- BaZn2Si (R3m): r2SCAN volume per atom 23.9 Å³/atom
- Ba3S (Cmme): HSEsol+SOC volume per atom 43.1 Å³/atom
- Hg3Ga2O6 (R-3c): PBEsol volume per atom 17.1 Å³/atom
- SrLa2SnO6 (R3), R3 order with 67% unlike pairs: HSE06 (remark: doubtful: a label or description may not fit the structure that was computed) volume per atom 15.5 Å³/atom
- B2 PbSe: GFN1-xTB (tight binding) volume per atom 22.7 Å³/atom; vs experiment: PbSe (Fm-3m): volume = 28.45 Å³/atom (120 K, diffraction)
- Pd2CuAl (Fm-3m): SevenNet-l3i5 (machine-learned potential) volume per atom 14.0 Å³/atom
- ZnTe (P6422), at 6 GPa: SevenNet-l3i5 (machine-learned potential) volume per atom 24.2 Å³/atom; vs experiment: ZnTe (F-43m) at ambient pressure: volume = 28.22 Å³/atom (diffraction)
- ordered PtS1.5Te0.5 (P-1): r2SCAN+D3(BJ) volume per atom 20.8 Å³/atom
- Mg4RhPd2Ag (R-3m), -1.5% biaxial strain parallel to (11-20): PBEsol volume per atom 15.5 Å³/atom
- C10H8BrN3O2 (P2_1/m), -2% biaxial strain parallel to (001): rVV10 volume per atom 10.2 Å³/atom; vs experiment: unstrained C10H8BrN3O2 (P21/m): volume = 11.20 Å³/atom (250 K, diffraction)
- ordered Cs2Mg0.5Cd0.5Sn (Cm): r2SCAN volume per atom 47.3 Å³/atom
- B2 RhIn, +0.5% biaxial strain parallel to (110): PBEsol volume per atom 16.3 Å³/atom; vs experiment: unstrained RhIn (Pm-3m): volume = 16.32 Å³/atom (diffraction)
- MgBe2Zn2S5 (R3m), ordered R3m structure with 30% unlike-atom pairs: PBEsol volume per atom 17.8 Å³/atom
- Ba3PtPd8 (R-3m): HSE06 volume per atom 20.4 Å³/atom
- C16H14IN3S2 (P1): r2SCAN+rVV10 volume per atom 11.1 Å³/atom
- D022 NbAl3 (I4/mmm), +2% biaxial strain in the (110) plane: HSE06 volume per atom 16.3 Å³/atom
- Lu2Pt5Si2 (P4/mmm): rev-vdW-DF2 volume per atom 16.7 Å³/atom
- Y3PdIn5 (P-62m), -0.75% strain applied along the [1-100] axis: PET-MAD-S 1.6 (machine-learned potential) volume per atom 24.1 Å³/atom
- RbCrS2O8 (P-3): PBEsol volume per atom 13.9 Å³/atom
- ScHfAu4Si2 (Amm2): SevenNet-l3i5 (machine-learned potential) volume per atom 17.8 Å³/atom
- LaPtAlO6 (P312): MACE-MPA-0 (machine-learned potential) volume per atom 13.2 Å³/atom
- TaFeB (Cmcm), under 8 GPa pressure: HSE12s volume per atom 11.4 Å³/atom
- CaYPTe (R3m): SevenNet-0 (machine-learned potential) volume per atom 27.6 Å³/atom
- TaMoCo3Ni3 (Amm2): EAM (force field) volume per atom 12.0 Å³/atom